DFT results

Q: What does HISS give for monoclinic Sc₂CuAgSe₄ in Cm?
A: The calculated energy gap is 2.25 eV.

Q: What does WC give for trigonal SrZn₂P₂ in P3̄m1?
A: The calculated energy gap is 0.74 eV.
Experimentally, it has an optical gap of 1.7 eV (an indirect gap, at an unstated temperature, from a diffuse-reflectance Tauc plot, on a powder).

Task: estimate the HSE06 result for MgHfIrTl in F-43m.
Answer: calculated energy gap 1.08 eV

Q: What does HSE12s+SOC give for MnP-type platinum monogermanide (under biaxial strain of +1.5% in the (100) plane, other dimensions fixed)?
A: The calculated energy gap is 0.00 eV.
Experiment gives unstrained PtGe (B31, Pnma) a band gap of 0 eV (a metal, no gap).

Task: estimate the r2SCAN0 result for In6P4SbAs in Cm (-1.5% biaxial strain in the (010) plane).
Answer: calculated energy gap 1.48 eV

Task: estimate the HSE06 result for Ga4BAs5 in R3m (+0.5% uniaxial strain along [11-20]).
Answer: calculated energy gap 0.60 eV

Task: estimate the TASK result for orthorhombic cadmium silicon phosphide (CdSiP₂) in Pna2₁.
Answer: calculated energy gap 2.44 eV
In the lab, CdSiP2 (I-42d) shows a band gap of 2.2 eV.

Task: estimate the HSE06 result for B2CSe in I-42d (on the lattice of B2CS).
Answer: calculated energy gap 1.51 eV